DFT results

Calculations on the (001) Hf₂AgN surface (Cmcm) with DFT (r2SCAN) yield a specific surface energy of 1.72 J/m^2. Calculations on a neutral S vacancy in In5P3S3 (Cm) with r2SCAN+rVV10 yield a vacancy-induced change in total magnetic moment of 0.00 μB. Calculations on SrNi₄Sn₂ (I4/mcm) with DFT (r2SCAN) yield a calculated E_g of 0.00 eV. With r2SCAN+rVV10, we obtain for Th₃SiBi₂ (Fddd) a V/N of 31.6 Å³/atom. Calculations on Y₃IrO₆ (R3̄) with DD-RSH-CAM with spin-orbit coupling yield a calculated E_g of 4.94 eV. Calculations on LiCaMgSiN₃ (C2/m) with r2SCAN+rVV10 yield an enthalpy of formation of -1.25 eV per atom. With DFT (r2SCAN), we obtain for the (310) Fe₄Co surface (I4/m) a specific surface energy of 2.63 J/m^2. With r2SCAN+rVV10, we obtain for ScInSe₃ (R3m) an E_exfol of 23.7 meV/Å^2 and an exfoliation energy E_exf (dispersion term omitted) of 9.79 meV/Å^2. Calculations on Gd₂W₄O₁₅ (P2₁/c) with r2SCAN+rVV10 yield an enthalpy of formation of -2.72 eV per atom. Calculations on a neutral Ga vacancy in Hf2GaC (P63/mmc) (Ga-rich) with DFT (r2SCAN) yield a formation enthalpy of 2.89 eV. Calculations on HgBe₂Se₃ (Fdd2) (spin-paired calculation) with DFT (r2SCAN) yield a density ρ of 6.12 g/cc and a cohesive energy of the solid of 3.27 eV per atom. With HSEsol, we obtain for Cs₁₆Cu₁₆PoSe₁₅ (Fmm2) a V/N of 33.0 Å³/atom. Calculations on the (101) LiNi₂Ga surface (I4/mmm) (spin-paired calculation) with DFT (r2SCAN) yield a specific surface energy of 1.56 J/m^2. Calculations on Ag₂BeGeSe₄ (I4̄) with hybrid DFT (HSE06) yield an enthalpy of formation of -0.45 eV per atom. Calculations on ordered MgSn₀.₅Ge₀.₅N₂ (Pmn2₁) with r2SCAN+rVV10 yield a shear modulus of 77 GPa and an elastic modulus (E) of 197 GPa. With DFT (r2SCAN), we obtain for Ta₆₃WN₆₄ (Fmmm) a V/N of 10.7 Å³/atom. Calculations on the (114) surface of Ti4NiC2 (I4/mmm) with DFT (r2SCAN) yield a specific surface energy of 2.15 J/m^2. Calculations on Ag5BiO4 (P21/c) with hybrid DFT (HSE06) yield a calculated lowest direct bandgap of 2.69 eV, a calculated band gap with SOC of 2.53 eV, a density ρ of 7.91 g/cc and an energy relative to the most stable decomposition products of 5 meV atom⁻¹. Calculations on the (102̄) Tc₃CoRu₉ surface (Pm) with DFT (r2SCAN) yield a specific surface energy of 2.73 J/m^2. With DFT (r2SCAN), we obtain for theta-TaN a V/N of 10.8 Å³/atom. Experiment gives TaN (P-6m2) a volume of 10.78 Å³/atom (diffraction). Calculations on MgIn₂GeO₆ (R3) with DFT (r2SCAN) yield a shear modulus of 87 GPa and an elastic modulus (E) of 222 GPa. Calculations on thortveitite-type Mg2As2O7 (C2/m) with HSE06 with spin-orbit coupling where it matters, at 300 K yield a density of states effective mass for electrons m_de with the HSE06 hybrid functional of 0.42 m₀. Calculations on Zr₂Mn₃Ir (R3̄m) with DFT (r2SCAN) yield an enthalpy of formation of -0.47 eV per atom. With hybrid DFT (HSE06), we obtain for MgBeSn₂As₄ (I4̄) a calculated E_g of 1.27 eV.